Calculated properties

Formula, Space group, Case, Theory, Remark, Result, observed
orthorhombic CoPtPdZn, Pmm2, -, SevenNet-l3i5 (machine-learned potential), -, "polycrystalline shear modulus in the Voigt-Reuss-Hill approximation 38.31 GPa; Hill Young's modulus EH 105.2 GPa; Poisson's ratio from the Hill-averaged bulk and shear moduli 0.373; speed of sound (longitudinal, polycrystalline) 3.908 km/s; vt (polycrystal) 1.758 km/s; Debye temperature from elastic wave velocities 243.4 K", -
monoclinic Hf₃Zr₂N₅, C2/m, -, SevenNet-0 (machine-learned potential), -, "polycrystalline shear modulus in the Voigt-Reuss-Hill approximation 97.24 GPa; Hill Young's modulus EH 260.5 GPa; Poisson's ratio from the Hill-averaged bulk and shear moduli 0.340; speed of sound (longitudinal, polycrystalline) 6.042 km/s; vt (polycrystal) 2.979 km/s; Debye temperature from elastic wave velocities 435.6 K", -
cubic BaSrTiSnO₆, F-43m, -, MACE-MPA-0 (machine-learned potential), -, polycrystalline shear modulus in the Voigt-Reuss-Hill approximation 93.84 GPa; Hill Young's modulus EH 233.0 GPa; C11 272.6 GPa; C12 89.26 GPa; C44 95.32 GPa, -
CdO, F-43m, -, GGA-PBE, -, polycrystalline shear modulus in the Voigt-Reuss-Hill approximation 17.84 GPa; Hill Young's modulus EH 50.26 GPa; C11 101.9 GPa; C12 86.53 GPa; C44 31.01 GPa, -
rhombohedral Sc₃InN₄, R-3m, -, PET-MAD-S 1.6 (machine-learned potential), -, polycrystalline shear modulus in the Voigt-Reuss-Hill approximation 137.6 GPa; Hill Young's modulus EH 334.4 GPa; C11 402.8 GPa; C12 99.07 GPa; C13 88.08 GPa; C33 402.6 GPa, -
trigonal MgSnN₂, P3m1, -, revPBE, doubtful, polycrystalline shear modulus in the Voigt-Reuss-Hill approximation 52.54 GPa; Hill Young's modulus EH 134.8 GPa; C11 185.8 GPa; C12 79.28 GPa; C13 55.30 GPa; C33 182.3 GPa, -
rhombohedral ZrTa₄C₅, R-3m, -, PET-MAD-S 1.6 (machine-learned potential), -, polycrystalline shear modulus in the Voigt-Reuss-Hill approximation 148.5 GPa; Hill Young's modulus EH 371.2 GPa; C11 440.4 GPa; C12 136.9 GPa; C13 176.4 GPa; C33 371.6 GPa, "Ta0.8Zr0.2C (alloy, Fm-3m): Young's modulus = 520 GPa (nanoindentation); ZrTa4C5 (Fm-3m): shear modulus = 178 GPa (298 K, about 91% dense)"
hexagonal Mg₂LaTe₃F, P-6m2, -, PET-MAD-S 1.6 (machine-learned potential), -, polycrystalline shear modulus in the Voigt-Reuss-Hill approximation 30.26 GPa; Hill Young's modulus EH 76.98 GPa; C11 108.7 GPa; C12 45.61 GPa; C13 26.92 GPa; C33 94.59 GPa, -
orthorhombic TaNbCN, Pmm2, -, PET-OMat-S (machine-learned potential), -, "polycrystalline shear modulus in the Voigt-Reuss-Hill approximation 184.9 GPa; Hill Young's modulus EH 460.2 GPa; Poisson's ratio from the Hill-averaged bulk and shear moduli 0.245; speed of sound (longitudinal, polycrystalline) 7.056 km/s; vt (polycrystal) 4.102 km/s; Debye temperature from elastic wave velocities 603.3 K", -
tetragonal Mn₂CdZnO₄, P4/mmm, -, SevenNet-l3i5 (machine-learned potential), not the ground state, polycrystalline shear modulus in the Voigt-Reuss-Hill approximation 45.08 GPa; Hill Young's modulus EH 123.1 GPa; C11 199.6 GPa; C12 131.7 GPa; C13 127.7 GPa; C33 196.9 GPa, -
rhombohedral PtCoNi₂, R3m, -, PET-OMat-S (machine-learned potential), -, polycrystalline shear modulus in the Voigt-Reuss-Hill approximation 97.17 GPa; Hill Young's modulus EH 251.8 GPa; C11 371.7 GPa; C12 147.1 GPa; C13 114.2 GPa; C33 358.9 GPa, -
Y2ScAlN4, R3m, -, MACE-MPA-0 (machine-learned potential), -, polycrystalline shear modulus in the Voigt-Reuss-Hill approximation 104.9 GPa; Hill Young's modulus EH 264.7 GPa; C11 333.0 GPa; C12 131.2 GPa; C13 90.14 GPa; C33 374.9 GPa, -
tetragonal ZnSnN₂, P-4m2, -, PBE+D3, -, polycrystalline shear modulus in the Voigt-Reuss-Hill approximation 65.78 GPa; Hill Young's modulus EH 168.6 GPa; C11 250.5 GPa; C12 47.54 GPa; C13 99.68 GPa; C33 165.4 GPa, -
TiHfSi, P63/mmc, -, GGA-PBEsol, -, polycrystalline shear modulus in the Voigt-Reuss-Hill approximation 85.65 GPa; Hill Young's modulus EH 215.6 GPa; C11 272.0 GPa; C12 108.6 GPa; C13 83.96 GPa; C33 246.4 GPa, -
monoclinic Pb₆HgZnSe₈, P2/m, -, GFN1-xTB (tight binding), -, polycrystalline shear modulus in the Voigt-Reuss-Hill approximation 29.70 GPa; Hill Young's modulus EH 79.41 GPa, -
tetragonal MgAs₂O₆, P4₂/mnm, -, MACE-MPA-0 (machine-learned potential), -, polycrystalline shear modulus in the Voigt-Reuss-Hill approximation 111.8 GPa; Hill Young's modulus EH 276.5 GPa; C11 245.7 GPa; C12 119.0 GPa; C13 119.1 GPa; C33 401.9 GPa, -
NbTi3C4, R-3m, -, GFN1-xTB (tight binding), -, polycrystalline shear modulus in the Voigt-Reuss-Hill approximation 147.0 GPa; Hill Young's modulus EH 372.1 GPa; C11 465.5 GPa; C12 161.1 GPa; C13 178.2 GPa; C33 420.2 GPa, "Ti0.75Nb0.25C (alloy, Fm-3m): Young's modulus = 497 GPa (nanoindentation)"
orthorhombic NbCuCoAg, Pmmm, -, MACE-MPA-0 (machine-learned potential), -, "polycrystalline shear modulus in the Voigt-Reuss-Hill approximation 38.18 GPa; Hill Young's modulus EH 105.5 GPa; Poisson's ratio from the Hill-averaged bulk and shear moduli 0.382; speed of sound (longitudinal, polycrystalline) 4.676 km/s; vt (polycrystal) 2.044 km/s; Debye temperature from elastic wave velocities 280.6 K", -
cubic Ti₄Co₇Si₆, Im-3m, -, MACE-MPA-0 (machine-learned potential), -, polycrystalline shear modulus in the Voigt-Reuss-Hill approximation 115.0 GPa; Hill Young's modulus EH 284.4 GPa; C11 311.7 GPa; C12 114.0 GPa; C44 127.3 GPa; Poisson's ratio from the Hill-averaged bulk and shear moduli 0.236, -
tetragonal HfWO₄, P4/mmm, -, PET-MAD-S 1.6 (machine-learned potential), -, "polycrystalline shear modulus in the Voigt-Reuss-Hill approximation 145.3 GPa; Hill Young's modulus EH 370.6 GPa; Poisson's ratio from the Hill-averaged bulk and shear moduli 0.275; speed of sound (longitudinal, polycrystalline) 6.394 km/s; vt (polycrystal) 3.563 km/s; Debye temperature from elastic wave velocities 542.8 K", -
monoclinic Sr, C2/m, -, r²SCAN, "doubtful: differences from other cells or methods may come from unequal k-meshes, smearings or other settings", polycrystalline shear modulus in the Voigt-Reuss-Hill approximation 6.12 GPa; Hill Young's modulus EH 15.79 GPa, "Sr (fcc, Fm-3m): Young's modulus = 16 GPa; Sr (α (A1), Fm-3m): shear modulus = 6.03 GPa (298 K)"
monoclinic W₄S₅Te₃, Pm, -, SevenNet-0+D3(BJ) (machine-learned potential), -, polycrystalline shear modulus in the Voigt-Reuss-Hill approximation 15.09 GPa; Hill Young's modulus EH 41.07 GPa; Poisson's ratio from the Hill-averaged bulk and shear moduli 0.360, -
trigonal Cu₂ScGaO₄, P-3m1, -, GGA-PBE, -, polycrystalline shear modulus in the Voigt-Reuss-Hill approximation 48.69 GPa; Hill Young's modulus EH 130.7 GPa; C11 198.5 GPa; C12 73.36 GPa; C13 93.44 GPa, -
orthorhombic SnSiO₄, Cmmm, in the SnGeO₄ lattice, GGA-PBE, -, polycrystalline shear modulus in the Voigt-Reuss-Hill approximation 79.23 GPa; Hill Young's modulus EH 196.8 GPa, -